We ran HSE06+D3 on orthorhombic Sb2Se3 in Pnma (-1% biaxial strain in the (010) plane) (remark: without LO-TO splitting) and found that its maximum zone-center phonon frequency (no LO-TO splitting) is 240 cm⁻¹. In experiments on Sb2Se3 (Pnma), the highest zone-centre phonon is 213 cm⁻¹ (at 300 K, by Raman spectroscopy, on a single crystal).

We ran SevenNet-0 (machine-learned potential) on Co$_{3}$PtN in Pm$\bar{3}$m (+2% biaxial (001) strain at constant perpendicular cell length) (remark: without LO-TO splitting) and found that its maximum zone-center phonon frequency (no LO-TO splitting) is 337 cm⁻¹.

We ran DFT-PBEsol on Zr$_{2}$Ru$_{3}$In in P4/mmm (remark: without LO-TO splitting) and found that its maximum zone-center phonon frequency (no LO-TO splitting) is 264 cm⁻¹.

When Co$_{2}$Pt$_{8}$ZnCd in I4/mmm is calculated with MACE-MPA-0 (machine-learned potential) (remark: without LO-TO splitting), the maximum zone-center phonon frequency (no LO-TO splitting) is 207 cm⁻¹.

When Rb$_{2}$NbSeCl$_{5}$ in I4mm (under 4 GPa) is calculated with DFT (r2SCAN) (remark: without LO-TO splitting), the maximum zone-center phonon frequency (no LO-TO splitting) is 361 cm⁻¹.

When AlBN$_{2}$ in R3m (under 6 GPa) is calculated with DFT (r2SCAN) (remark: without LO-TO splitting), the maximum zone-center phonon frequency (no LO-TO splitting) is 1045 cm⁻¹.

We ran DFT-PBEsol on MgMnCo$_{4}$Au$_{2}$N$_{2}$ in I4/mmm (remark: without LO-TO splitting) and found that its maximum zone-center phonon frequency (no LO-TO splitting) is 623 cm⁻¹.

We ran rVV10+SOC on Ga$_{3}$AlP$_{2}$Sb$_{2}$ in Cmm2 (under uniaxial strain of +3% in the [001] direction) (remark: without LO-TO splitting) and found that its maximum zone-center phonon frequency (no LO-TO splitting) is 360 cm⁻¹.

We ran DFT (r2SCAN) on Ni$_{2}$PdIn in P4/mmm (remark: without LO-TO splitting) and found that its maximum zone-center phonon frequency (no LO-TO splitting) is 239 cm⁻¹.

When Ti$_{4}$ZrC$_{4}$ in I4/m is calculated with hybrid DFT (HSE06) (remark: without LO-TO splitting), the maximum zone-center phonon frequency (no LO-TO splitting) is 664 cm⁻¹.

When KRbMg$_{3}$GeP$_{4}$ in P2 ([001] axis strained by +2.4%, remaining dimensions unchanged) is calculated with PET-MAD-S 1.6+D3(BJ) (machine-learned potential) (remark: without LO-TO splitting), the maximum zone-center phonon frequency (no LO-TO splitting) is 385 cm⁻¹.

When Li$_{2}$SnI$_{4}$ in C2/m is calculated with DFT (r2SCAN) (remark: without LO-TO splitting), the maximum zone-center phonon frequency (no LO-TO splitting) is 305 cm⁻¹.

When beta-Ga$_{2}$O$_{3}$ in C2/m (+1.5% isotropic strain within the (010) plane) is calculated with DFT (r2SCAN) (remark: without LO-TO splitting), the maximum zone-center phonon frequency (no LO-TO splitting) is 735 cm⁻¹. Measurements on unstrained Ga2O3 (beta (monoclinic), C2/m) find a highest zone-centre phonon of 766.2 cm⁻¹ (single crystal, Raman spectroscopy).

We ran optPBE-vdW on Pt$_{2}$AuAl in P4/mmm (in the unit cell of Pt$_{2}$CuAl) (remark: without LO-TO splitting) and found that its maximum zone-center phonon frequency (no LO-TO splitting) is 245 cm⁻¹.

When NbNiCo$_{4}$ in F$\bar{4}$3m (in the unit cell of NbRhCo$_{4}$) is calculated with hybrid DFT (HSE06) (remark: doubtful: the run may have ended in a false, metastable or unconverged electronic or spin state; without LO-TO splitting), the maximum zone-center phonon frequency (no LO-TO splitting) is 342 cm⁻¹.

When HfNbFe in Imma is calculated with hybrid DFT (HSE06) (remark: without LO-TO splitting), the maximum zone-center phonon frequency (no LO-TO splitting) is 315 cm⁻¹.

We ran DFT (r2SCAN) on Ni$_{7}$Ag in Fm$\bar{3}$m (in the unit cell of Pd$_{7}$Ag) (remark: without LO-TO splitting) and found that its maximum zone-center phonon frequency (no LO-TO splitting) is 152 cm⁻¹.

We ran r2SCAN+D3(BJ) on Mo$_{2}$SeTe$_{3}$ in Pm (remark: without LO-TO splitting) and found that its maximum zone-center phonon frequency (no LO-TO splitting) is 316 cm⁻¹.

When rhombohedral NiF$_{3}$ in R$\bar{3}$c is calculated with DFT-PBEsol (remark: without LO-TO splitting), the maximum zone-center phonon frequency (no LO-TO splitting) is 560 cm⁻¹.

When Mg2Pb3S5 in R-3m (-1% uniaxial strain along [1-100]) is calculated with DFT-PBEsol (remark: without LO-TO splitting), the maximum zone-center phonon frequency (no LO-TO splitting) is 319 cm⁻¹.

We ran DFT (r2SCAN) on Ga2SeTe2 in Imm2 (at 2 GPa) (remark: without LO-TO splitting) and found that its maximum zone-center phonon frequency (no LO-TO splitting) is 273 cm⁻¹.

We ran hybrid DFT (HSE06) on InGaAl2Sb2As2 in Cm (+1.2% uniaxial strain along [010]) (remark: without LO-TO splitting) and found that its maximum zone-center phonon frequency (no LO-TO splitting) is 339 cm⁻¹.

When SrCaZr$_{2}$O$_{6}$ in Imm2 is calculated with hybrid DFT (HSE06) (remark: without LO-TO splitting), the maximum zone-center phonon frequency (no LO-TO splitting) is 803 cm⁻¹.

When Zr$_{3}$Sc$_{3}$Ru$_{2}$Rh$_{4}$ in I4/mmm is calculated with DFT-PBEsol (remark: without LO-TO splitting), the maximum zone-center phonon frequency (no LO-TO splitting) is 289 cm⁻¹.